Simulation summary

Calculations on orthorhombic PbCsBr<sub>3</sub> [Pnma] with optPBE-vdW yield an average volume per atom of 39.0 Å3/atom. When PbCsBr3 (Pnma) is measured, the volume is 39.83 Å³/atom (diffraction).

Calculations on NiFe<sub>2</sub>Ta [P4/mmm] (pressure: 2.5 GPa) with DFT (PBEsol) yield an average volume per atom of 11.9 Å3/atom.